monoclinic hafnium titanate in #15; DFT-r2SCAN; bulk modulus: 233 GPa [expt.: HfTiO4 (columbite-type (alpha-PbO2), disordered cations, Pbcn): bulk modulus = 147 GPa (ceramic, 300 K, high-pressure x-ray diffraction)]
hexagonal MgRuSi in #189; DFT-r2SCAN; net moment: 0.0 μB per atom
orthorhombic Cs2AgVS4 in #70, P atom occupying a S lattice site; r2SCAN, against HSE06's band edges; dopant acceptor level above the valence-band top: 1.57 eV; defect's deepest level, from the nearer band edge: 0.84 eV
trigonal InZr2AsS2 in #164; DFT-r2SCAN; net moment: 0.0 μB per atom
LaInBi in P4/nmm; r2SCAN+rVV10; energy of formation: -0.8 eV per atom
cubic VAlSi30C32 in #215; r2SCAN+rVV10; density: 3.26 g/cm³; energy above competing phases: 48 meV/atom; cohesive energy: 6.53 eV/atom
Nb2SbSe2 in P21/m; r2SCAN+rVV10; density: 7.18 g/cm³; cohesive energy: 5.12 eV/atom; states at Fermi level: 0.367 per eV per atom
Ni7PtGa16S32 in Cm; r2SCAN+rVV10; shear modulus: 27 GPa; Young's modulus: 67 GPa
monoclinic titanium dioxide in #12; r2SCAN+U; shear modulus: 70 GPa; Young's modulus: 184 GPa [expt.: TiO2 (tetragonal): shear modulus = 113 GPa (polycrystal, 293 K), Young's modulus = 283 GPa]
orthorhombic Ba2Cu3Ag (0 1 5) in #44; DFT-r2SCAN; surface energy: 0.7 J/m²
rhombohedral (COS)(CO2)7 (01-12) in #146; r2SCAN+rVV10; surface energy: 0.1 J/m²
monoclinic cesium ditungstate in #14; DFT-r2SCAN; net moment: 0.0 μB per atom
cubic Ir2CuGe in #225; DFT-PBEsol; energy of formation: -0.1 eV per atom
cubic MnFeAs in #216; DFT-r2SCAN; energy of formation: -0.1 eV per atom
trigonal CsAgIn2O4 in #164; r2SCANh; energy of formation: -1.4 eV per atom
trigonal Zr3Be2Pb2Si2 in #164; DFT-r2SCAN; bulk modulus: 93 GPa
tetragonal Zr2GeSiTe2 in #115; DFT-r2SCAN; net moment: 0.0 μB per atom
triclinic Na2Al2Si2Te2Se5S in #2; r2SCAN+rVV10; volume: 28 Å³ per atom
monoclinic LiNb2S4 in #12; r2SCAN+rVV10; volume: 18 Å³ per atom
Co2MnGe in Imm2; DFT-r2SCAN; volume: 12 Å³ per atom
HgCdTe2 in R3m, (10-14) surface; r2SCAN+rVV10; surface energy: 0.3 J/m²
rhombohedral BiZr7W16O64 in #146; DFT-r2SCAN; density: 5.11 g/cm³; energy above competing phases: 60 meV/atom; cohesive energy: 6.55 eV/atom
tetragonal NbSiP in #129; DFT-r2SCAN; bulk modulus: 174 GPa
rhombohedral Sm3AsS3 in #161; DFT-HSE06 (remark: 4f levels left out); calculated least direct gap: 1.28 eV; calculated band gap with spin-orbit coupling: 1.22 eV